Calculated properties

Compound; Symmetry; System; expt.; Functional; Remark; Result
NdCrB4; Cmmm; temperature: 300; -; Boltzmann equation in the hybrid HSE06; "without scattering by electrons or spins, k-mesh untested; metallic, and in good metals electrons carry most of the heat; the lattice part leaves out scattering by electrons, so may be too high"; "mean lattice thermal conductivity in HSE06 at 300 K 39.6 W/(m K); lattice thermal conductivity in its worst direction at 300 K by the Boltzmann equation in HSE06 33.93 W/(m K); ratio of the best direction's lattice thermal conductivity to the worst's at 300 K by the Boltzmann equation in HSE06 1.44"
Nb4N5; I4/m; -; -; DFT-r2SCAN; -; net magnetic moment 0.0 μB/atom
Sm3O3(PO4); P21/c; -; -; DFT-r2SCAN; 4f moments left out; net magnetic moment 0.0 μB/atom
Sr3Al2Si3O12; Ia-3d; -; volume = 10.96 Å³/atom (diffraction); r2SCAN0; -; volume 11 Å³/atom
Ga4Al2P4S3; Cmc2_1; (010) slab; -; DFT-r2SCAN; -; ionization energy 6.2 eV
Fe3Co2; I4/mmm; -; Co0.4Fe0.6 (alloy): saturation magnetisation = 2.43 T (film, electrodeposited with boron reducer, annealed at 200 C); DFT-r2SCAN; -; "largest atomic moment 3.07 μB; magnetisation 2.50 T; size of the spin polarisation at Fermi level 21 %; lead of parallel spins over the best other order 181 meV per magnetic atom"
Li2InAl; R-3m; -; -; r2SCAN, for the best-conducting or the mean polarisation; above a zero of ε1 at 0.67 eV that is too damped to count; energy of the lowest plasmon for the best-conducting or the mean polarisation 12.30 eV
delafossite copper indium oxide; -; carriers: holes; -; PBEsol, with the gap widened to HSE06's; -; "electronic permittivity with the gap widened to HSE06's 4.8; static permittivity with the gap widened to HSE06's 8.1"
ScAsSe2S; P6_3/m; -; -; evGW0 from r2SCAN; -; least direct gap by evGW0 2.18 eV
Ba2Ca2Zn3As3F5; P4/nmm; -; -; DFT-r2SCAN; -; bulk modulus 64 GPa
RbAuS; Cmcm; carriers: holes; -; a model fitted to full electron-phonon transport (PBEsol, on bands fitted to HSE06's, with spin-orbit coupling); -; best power factor with holes, as a mean over directions, by a model fitted to full matrix elements 2.3 μW/(cm K²)
gallium nitride (GaN); P4_2/mnm; -; -; DFT-r2SCAN; -; lattice thermal conductivity in its best direction at 300 K by the Boltzmann equation in r2SCAN 198.89 W/(m K)
CsHg2NbMo2Te2Se4; Cm; -; -; DFT-HSE06; -; calculated band gap 1.1 eV
aluminum thiophosphate (AlPS4); P-42c; -; -; r2SCAN+rVV10; -; formation energy -0.7 eV/atom
Ta9IrSb2; P-3c1; -; -; r2SCAN+rVV10; -; "shear modulus 105 GPa; Young's modulus 272 GPa"
WMo3Re4; Pmm2; -; -; anisotropic Eliashberg theory in r2SCAN; -; superconducting temperature by anisotropic Eliashberg theory in r2SCAN 16.9 K
Sb6Te13; R-3m; -; -; rev-vdW-DF2; -; volume 32 Å³/atom
Bi2Te; P-3m1; -; -; DFT-r2SCAN; -; calculated band gap 0.0 eV
Cs4TiSiAs4; I222; -; -; DFT-r2SCAN; -; formation energy -0.7 eV/atom
magnesium oxide (MgO); Fm-3m; temperature: 300, grain: 1; thermal conductivity = 37.7 W/(m K) (298 K); Boltzmann equation in the hybrid HSE06; -; "mean lattice thermal conductivity at 300 K by the Boltzmann equation in HSE06 54.38 W/(m K); lattice thermal conductivity in its worst direction at 300 K by the Boltzmann equation in HSE06 54.38 W/(m K); ratio of the best direction's lattice thermal conductivity to the worst's at 300 K by the Boltzmann equation in HSE06 1.00; mean width of the phonons, as a share of their frequency, at 300 K by the Boltzmann equation in HSE06 0.80 %; share of the lattice thermal conductivity that is tunnelling between modes at 300 K by the Boltzmann equation in HSE06 0.00 %; mean lattice thermal conductivity in grains of 1 nm at 300 K by the Boltzmann equation in HSE06 2.84 W/(m K)"
MnTiO4; Pmc21; -; -; r2SCAN+U, with HSE06's ε∞; -; "highest vibration at Γ, with the longitudinal shift 824 cm⁻¹; static birefringence 3.31"
Pb2SnO6; P4_2/mnm; -; -; DFT-HSE06; -; formation energy -1.1 eV/atom
TlAgS; Pbca; -; -; DFT-r2SCAN; -; "shear modulus 10 GPa; Young's modulus 27 GPa"
LiAl2PS2; I-4m2; -; -; DFT-r2SCAN; -; electronic permittivity by r2SCAN 4.87